Formula  Space group  Case  Theory  Theoretical bandgap [eV]  experiment
thiourea (CH$_{4}$N$_{2}$S)  No. 62  -  B3PW91  4.93  -
monoclinic ordered Sn$_{0.4}$Si$_{0.2}$Ge$_{0.4}$  No. 8  -  WC  0.00  -
cubic Kr  No. 225  P = 1.5 GPa  rVV10  6.91  Kr (solid) at ambient pressure: band gap 11.6 eV (ionization to conduction band bottom)
Nb3Ni4  I4/mmm  -  PBEsol  0.00  -
orthorhombic AlAg$_{3}$Cu$_{4}$  No. 25  -  PBEsol  0.00  -
orthorhombic FeCo$_{2}$Ni$_{2}$Pt  No. 38  Amm2 ordering, 57% unlike pairs  PBEsol  0.00  -
trigonal Zr$_{3}$Pt$_{2}$NiGe$_{3}$  No. 156  under biaxial strain of +1% in the (11-20) plane, other dimensions fixed  r2SCAN+SOC  0.80  -
cubic PbHfO3  Pm-3m  -  r2SCAN50  6.22  PbHfO3 (perovskite, Pbam): band gap 3.4 eV (optical measurement)
orthorhombic InS  No. 58  uniaxial strain ε = +3% along [100]  r2SCAN  1.97  unstrained InS (Pnnm): band gap 1.9 eV (single crystal, 300 K, optical measurements)
MgSc2Ir  P4/mmm  +0.5% biaxial strain in the (110) plane  r2SCAN  0.00  -
rhombohedral Ga$_{4}$In$_{3}$N$_{7}$  No. 160  -  PBE0  1.94  -
La4FeCuCo2Ge8  Cm  -4.5% biaxial strain in the (001) plane  PBEsol  0.00  -
orthorhombic LiMgCu$_{12}$Al$_{2}$  No. 44  under biaxial strain of +1.6% in the (010) plane, other dimensions fixed  r2SCAN  0.00  -
rhombohedral In$_{3}$Ga$_{2}$P$_{2}$Bi$_{3}$  No. 160  -  r2SCAN  0.00  -
monoclinic IrPt$_{2}$PdSi$_{4}$  No. 6  uniaxial strain ε = -0.8% along [001]  PBEsol  0.00  -
MgSnAs2O8  C2/m  on the lattice of MgSnP2O8  DD-PBE0  5.05  -
In5GaP4Sb2  Cm  -0.8% biaxial strain in the (001) plane  HSE06  0.47  -
monoclinic As$_{2}$Se$_{3}$  No. 12  uniaxial strain ε = -2% along [010]  PBE0  1.64  unstrained As2Se3 (phase not stated): optical gap 1.78 eV (single crystal, 298 K, photon energy where absorption coefficient is 100 cm-1)
orthorhombic CCl$_{2}$F$_{2}$  No. 43  P = 2 GPa  B1WC  7.36  -
tetragonal Cd$_{2}$SnS$_{2}$Te  No. 139  -  HSE06  0.00  -
orthorhombic AsF$_{3}$  No. 40  -  rev-vdW-DF2  5.23  -
BiSb3S6  C2/c  -  HSE06  0.00  -
Ag4Au4Al  Cm  -1% biaxial strain in the (001) plane  HSE06  0.00  -
rhombohedral PbSnO$_{3}$  No. 161  -  DSH  3.30  PbSnO3 (Fd-3m): band gap 2.8 eV (powder, UV-vis diffuse reflectance)